* zinc-blende BP (space group F-43m, no. 216): GW (G0W0 from PBE) theoretical Eg (direct) 4.290 eV; vs measured: BP (F-43m): smallest direct gap 4.25 eV (film, photo- and electroreflectance)
* ordered Sc0.75In0.25N (space group C2/m, no. 12), C2/m configuration, 46% heteroatomic pairs: GGA-PBEsol theoretical bandgap 1.10 eV
* Te (space group C2/m, no. 12): DFT-LDA (remark: doubtful) average band velocity magnitude at EF 8.302 10⁵ m/s
* ordered Zr0.5Ti0.5O2 (space group I-4m2, no. 119), (001) in-plane biaxial strain of +2%: GW (G0W0 from PBE) theoretical Eg (direct) 4.015 eV; vs measured: unstrained Zr0.5Ti0.5O2 (alloy, Pbcn): band gap 3.65 eV (diffuse reflectance at room temperature)
* CoGeNiSi (space group P2_1, no. 4), [100] axis strained uniaxially by -2.4%: GGA-PBE cell parameter a 4.452 Å, b-axis length 4.615 Å, lattice parameter c 4.630 Å, crystal density 7.623 g/cm^3, average distance from each atom to its closest neighbor 2.334 Å, minimum first-shell coordination distance d_min of Co 2.306 Å
* AlAsBN (space group R3m, no. 160), (10-10) in-plane biaxial strain of -1.5%: GGA-PBEsol lowest zone-centre optic mode frequency (negative when imaginary) 144.5 cm⁻¹
* InAlPSb (space group Pmm2), -1.5% biaxial strain in the (010) plane: r2SCAN meta-GGA distance from indium to the furthest atom in its first coordination sphere 2.749 Å, εzz (z normal to the (010) plane) 1.026 %
* CdMgSi (space group I-4m2, no. 119): GGA-PBEsol V/N 21.6 Å³ per atom
* CoNi3Si8 (space group C2/m, no. 12), shear strain of +3.6% between the [010] and [100] directions: GFN1-xTB (tight binding) E_strain -6.382 meV atom⁻¹, shear stress σs 0.338 GPa
* BiNaO6Zr2 (space group R3, no. 146): r2SCAN meta-GGA E_f -2.82 eV per atom
* GeN2OSi (space group Cc, no. 9), (100) in-plane biaxial strain of +0.5%: PBE0@PBE theoretical Eg (direct) 5.894 eV
* Mn5Na8O10 (space group Cm, no. 8): PBE+U E_f -1.73 eV per atom
* ordered Ta0.5Nb0.5C (space group C2/m, no. 12): MACE-MPA-0 (machine-learned potential) (remark: without LO-TO splitting) top zone-centre optical mode 678 cm⁻¹
* 24R-SiC (space group R3m), -1.5% biaxial strain in the (0001) plane: PET-OMAD-S (machine-learned potential) V/N 10.1 Å³ per atom; vs measured: unstrained SiC (24-layer polytype, R3m): volume 10.37 Å³/atom (diffraction)
* Pb2MgF6 (space group P-3m1): GGA-PBE harmonic mean of the directional hole effective masses 5.162 m₀
* AlAs2Ga2P (space group Pm, no. 6): GGA-PBE theoretical Eg (direct) 0.992 eV